Calculated properties

- rhombohedral Sc2STe2 [R-3m, rhombohedral]: r2SCAN+rVV10 volume 26.2 Å3/atom
- hexagonal RbScS2 [P6_3/mmc, hexagonal]: LDA volume 22.6 Å3/atom; vs expt.: RbScS2 (R-3m): volume 23.98 Å³/atom (293 K, diffraction)
- S [P21/c]: r2SCAN+D3(BJ) volume 25.2 Å3/atom; vs expt.: S (Fddd): volume 25.52 Å³/atom (diffraction)
- MoCrGaC [P-3m1]: PET-OMat-S (machine-learned potential) volume 12.4 Å3/atom